Computed values

Formula & Space group & Case & Theory & Remark & Highest-frequency Γ mode without LO–TO splitting [cm⁻¹] & experiment \\
\hline
rhombohedral Zr3Sn3N8 & No. 146 & - & PET-OMAD-S (machine-learned potential) & without LO-TO splitting & 747 & - \\
orthorhombic TiNbSi2 & No. 47 & - & PET-MAD-S 1.6 (machine-learned potential) & without LO-TO splitting & 399 & - \\
rhombohedral ordered AlP0.5Sb0.5 & No. 160 & at 1 GPa & PBE+D3 & without LO-TO splitting & 420 & - \\
epsilon-iron monosilicide & - & - & SevenNet-0 (machine-learned potential) & without LO-TO splitting & 400 & highest zone-centre phonon = 454 cm⁻¹ (cubic B20, single crystal, 4 K, far-infrared reflectivity) \\